First-principles data

GGA-PBEsol run on ScMgTlI₂Br₄ (space group C2, monoclinic) finished: lowest Γ-point phonon frequency excluding acoustic modes (imaginary reported as negative) = 26.13 cm-1, direction-averaged optical dielectric constant = 4.402, direction-averaged n(0) = 2.098
GGA-PBEsol run on La2Ag3Cu (space group Cm) finished: bulk resistivity at room temperature = 42 μΩ cm
HSE06 hybrid DFT run on ordered Sc₀.₂₅In₀.₃₇₅Ga₀.₃₇₅N (space group P3m1, trigonal) finished: theoretical lowest direct band-gap energy E_dir = 1.581 eV
LAK run on GaBa₂Si (space group Amm2, orthorhombic) (remark: doubtful: it includes the strain energy of another functional's geometry) finished: heat of formation = -0.4 eV per atom
r2SCAN meta-GGA run on AuY₂LiO₂Te₂ (space group P4̄m2, tetragonal), +0.8% uniaxial strain along [100] finished: E(ε) − E(0) = 0.466 meV per atom, tension-positive uniaxial stress = 0.939 GPa
PET-OMat-S (machine-learned potential) run on SnGe₂C (space group R3m, rhombohedral) finished: lowest Γ-point phonon frequency excluding acoustic modes (imaginary reported as negative) = 75.25 cm-1
r2SCAN meta-GGA run on TaZrMg (space group Cmme, orthorhombic) finished: cell volume per atom = 21 A^3/atom
r2SCAN meta-GGA run on Cu₃InO₂ (space group R3̄m, rhombohedral) finished: bulk modulus = 56 GPa
r2SCAN meta-GGA run on MnAgGa (space group P63/mmc), on the lattice of MnCuGa finished: N(E) within ~0.2 eV of E_F = 0.492 states/eV per atom, degree of spin polarisation around E_F = -56.91 %, maximum spin magnetic moment on a single atom = 3.715 μB
r2SCAN meta-GGA run on InTi (space group P4/mmm, tetragonal), on the lattice of TiAl finished: theoretical E_gap = 0.0 eV
HSE12s+SOC run on Ru2CuNi (space group Pmm2) finished: theoretical E_gap = 0.0 eV
r2SCAN meta-GGA run on CsGaS2-mC16 (space group C2/c) finished: heat of formation = -1.3 eV per atom
WC run on AuRh (space group Fddd, orthorhombic) finished: theoretical E_gap = 0.0 eV
PET-OMat-S (machine-learned potential) run on LaBa₃ (space group Fm3̄m, cubic) finished: polycrystalline longitudinal elastic wave velocity v_l = 2.311 km/s, v_t (polycrystal) = 1.216 km/s, Debye temperature Θ_D from the average sound velocity = 106.4 K
optB86b-vdW run on SnHf₂S₂Se₄ (space group P3m1, trigonal), -3% biaxial strain in the (0001) plane finished: theoretical E_gap = 0.0 eV
HSE12 run on InCu2Sn4 (space group R-3m), -2% biaxial strain in the (11-20) plane finished: N(E) within ~0.2 eV of E_F = 0.310 states/eV per atom, E(ε) − E(0) = 4.797 meV per atom, average in-plane normal stress (+ tensile, − compressive) = -1.639 GPa
r2SCAN+D3(BJ)-ATM run on triclinic CaGe₂O₅, -1% biaxial strain in the (100) plane finished: cell volume per atom = 11 A^3/atom [lab value: unstrained CaGe2O5 (P-1): volume 11.35 Å³/atom (diffraction)]
HISS run on ScYO₂ (space group R3̄m, rhombohedral), at 12 GPa finished: cell volume per atom = 15 A^3/atom
r2SCAN+SOC run on Mn₂CaAs₂ (space group P3̄m1, trigonal) (remark: not the ground state) finished: N(E) within ~0.2 eV of E_F = 0.294 states/eV per atom, maximum spin magnetic moment on a single atom = 4.364 μB, magnitude of the largest atomic orbital magnetic moment = 0.006 μB
AM05 run on CuAgZr (space group I4mm, tetragonal) finished: N(E) within ~0.2 eV of E_F = 0.529 states/eV per atom, average v_F = 2.785 10⁵ m/s
HSE12s run on MgRhPdGa (space group F-43m) finished: lowest Γ-point phonon frequency excluding acoustic modes (imaginary reported as negative) = 154.2 cm-1
r2SCAN meta-GGA run on Al₂NP (space group Pmn2₁, orthorhombic), +2% biaxial strain in the (001) plane finished: lattice constant a = 3.493 Å, b = 6.294 Å, c = 5.472 Å, density ρ = 2.732 g/cc, mean nearest-neighbour distance = 2.035 Å, distance from nitrogen to the closest atom in its first coordination shell = 1.936 Å
r2SCAN meta-GGA run on AuRu (space group P4/nmm, tetragonal) finished: Debye temperature Θ_D from the average sound velocity = 276.6 K
HSE06 hybrid DFT run on ScGdO₂ (space group R3̄m, rhombohedral) finished: magnetic moment = 1.8 Bohr magnetons per atom
PBEsol+U+D3 run on Al₂CuAgO₄ (space group P6̄m2, hexagonal), +1% biaxial strain in the (0001) plane finished: theoretical lowest direct band-gap energy E_dir = 2.584 eV
rev-vdW-DF2 run on BiAg₂SbSe₄ (space group P2/m, monoclinic) finished: theoretical E_gap = 0.0 eV
HSE06 hybrid DFT run on AgGaPH (space group P3m1), on the lattice of KGaPH finished: theoretical lowest direct band-gap energy E_dir = 1.511 eV
HSE06 hybrid DFT run on SnGaZn₄Sr₂Ge₂ (space group Amm2, orthorhombic) finished: N(E) within ~0.2 eV of E_F = 0.175 states/eV per atom
r2SCAN meta-GGA run on Al7P3As2Sb2 (space group R3m) (remark: doubtful) finished: lattice thermal conductivity κ_L along c at 300 K = 15.04 W/m·K
HSE06 hybrid DFT run on Al₂BaO₄ (space group C2, monoclinic) finished: theoretical E_gap = 5.6 eV [lab value: Al2BaO4 (P63): band gap 5.8 eV (approximate)]
HSE06 hybrid DFT run on TaRbF₆ (space group Fm3̄m, cubic) finished: theoretical E_gap = 8.7 eV
GGA-PBEsol run on SrCa3Te2S2 (space group Cmmm), -1.5% biaxial strain in the (001) plane (remark: without LO-TO splitting) finished: maximum zone-center phonon frequency (no LO-TO splitting) = 272 cm-1